Computed values

At the DFT-r2SCAN level, hexagonal gallium nitride (-1.2% [1-100] uniaxial strain) shows a softest optical mode frequency at q = 0 (negative if unstable) of 138.4 cm^-1, an average lattice thermal conductivity at 300 K of 243.0 W m-1 K-1, a lattice thermal conductivity perpendicular to the c axis at 300 K of 243.8 W m-1 K-1, a lattice thermal conductivity parallel to c (300 K) of 241.2 W m-1 K-1 and a mean phonon thermal conductivity κph at 300 K, excluding phonon-isotope scattering of 336.5 W m-1 K-1. Measurements on GaN (P63mc) find a thermal conductivity of 2 W/(cm K) (single crystal, 1e+18 carriers per cm³, in the basal plane, 298 K, n-type, laser flash) and a thermal conductivity of 2 W/(cm K) (single crystal, 1e+18 carriers per cm³, along c, 298 K, n-type, laser flash). Measurements on unstrained GaN (P63mc) find a thermal conductivity of 210 W/(m K) (300 K).
According to DFT-r2SCAN, RbBrF6 (rubidium hexafluorobromate) in R-3m has a softest optical mode frequency at q = 0 (negative if unstable) of -39.49 cm^-1.